Computed values

When Al₂Au₃Sc (P4/mmm) is calculated with r2SCAN meta-GGA, the volume is 17.1 Å³ per atom.
We ran DFT (PBEsol) on PdSe₈SrV₂ (P3̄) and found that its volume is 23.7 Å³ per atom.
When Al₃AsBi₃In (Amm2) is calculated with rev-vdW-DF2, the volume is 32.2 Å³ per atom.
When Al₅N₄P (Imm2) is calculated with DFT (PBEsol), the volume is 11.9 Å³ per atom.
When Al₃Ir₂NiTi₃ (P6̄2m) (+3% isotropic strain within the (0001) plane) is calculated with BEEF-vdW, the volume is 15.5 Å³ per atom.
When Co₂GeLi (I4/mmm) is calculated with OFR2, the volume is 10.6 Å³ per atom. In experiments on Co2GeLi (Fm-3m), the volume is 11.41 Å³/atom (diffraction).
We ran DFT (PBEsol) on HfRuVSi2 (I-4m2) and found that its volume is 15.0 Å³ per atom.
When layered LiMoO₂ (R3̄m) is calculated with vdW-DF3-opt1, the volume is 8.9 Å³ per atom.
We ran TPSS on L12 titanium trialuminide and found that its volume is 15.5 Å³ per atom.
We ran Stillinger-Weber (force field) on CdS₂Te₃Zn₄ (R3m) (+0.8% isotropic strain within the (101̄0) plane) and found that its volume is 26.1 Å³ per atom.
When Ti2FeIr2PdAl2 (P-4m2) (+2% biaxial strain in the (001) plane) is calculated with DFT (PBEsol), the volume is 13.8 Å³ per atom.
When Ti3S2Se4 (P3m1) (-1% biaxial strain in the (0001) plane) is calculated with DFT-LDA, the volume is 18.7 Å³ per atom.